Formula  Symmetry  Case  Method  Remark  Volume [Å³/atom]  lab value
B2 CuPd  -  ε_biax = +3% in the (110) plane  PET-OMAD-S (machine-learned potential)  -  13.4  unstrained CuPd (Pm-3m): volume 13.34 Å³/atom (diffraction)
Ca2N  No. 166  -  PET-OMAD-S (machine-learned potential)  -  24.8  volume 24.02 Å³/atom (298 K, diffraction)
zinc-blende GeSi  -  -  BLYP  -  23.0  -
PbSb2O6-type CaO6Sb2  No. 162  -  PET-OMAD-S (machine-learned potential)  -  13.4  volume 13.27 Å³/atom (294 K, diffraction)
InN2Sc  No. 123  ε_biax = -2% in the (001) plane  DFT (PBEsol)  -  11.6  -
AlGa2P2Sb  No. 119  -  PET-OMAD-S (machine-learned potential)  -  22.8  -
BrKO3  No. 160  -  DFT (PBE)  -  18.9  volume 16.95 Å³/atom (diffraction)
NaCl-type CsF  -  -  DFT (PBEsol)  -  26.4  volume 27.11 Å³/atom (diffraction)
villiaumite (FNa)  -  -  DFT (PBE)  -  13.1  volume 12.44 Å³/atom (303 K, diffraction)
Pd  Fm-3m  -  DFT (PBEsol)  -  14.5  volume 14.75 Å³/atom (diffraction)
MgZn3  No. 194  -  DFT (PBEsol)  -  15.4  -
ScNi2Si2  Fmmm  -  PET-OMAD-S (machine-learned potential)  -  13.6  -
α-MoB2  P6/mmm  -  DFT (PBEsol)  -  8.6  volume 8.14 Å³/atom (diffraction)
pyrite-type CuS2  -  -  PET-OMAD-S (machine-learned potential)  -  15.5  volume 16.17 Å³/atom (diffraction)
W2Ag  I4/mmm  -  EAM (force field)  doubtful: it relaxed to a cell whose proportions differ from the given one's by over 8%  17.8  -
AlCo2Ta  No. 123  -  AM05  -  12.4  -
W2IrAg  Pmm2  -  DFT (PBEsol)  -  15.2  -
CNTi2  No. 129  2:2 superlattice  r2SCAN meta-GGA  -  9.8  -
fluorite-type BaCl2  -  -  DFT-LDA  -  30.3  volume 32.95 Å³/atom (diffraction)
zinc-blende CSi  -  +1% [110] uniaxial strain  PET-MAD-S 1.6 (machine-learned potential)  -  10.4  unstrained CSi (F-43m): volume 10.35 Å³/atom (diffraction)
cubic CdS  No. 216  at 1 gigapascals  rSCAN  -  24.8  CdS (F-43m) at ambient pressure: volume 24.81 Å³/atom (diffraction)
In3Nb  No. 225  -  PET-OMAD-S (machine-learned potential)  -  21.6  -
BrClNa2  No. 123  -  PET-OMAD-S (machine-learned potential)  -  24.2  -
B2 AgSc  No. 221  -  SCAN  -  19.6  volume 19.86 Å³/atom (diffraction)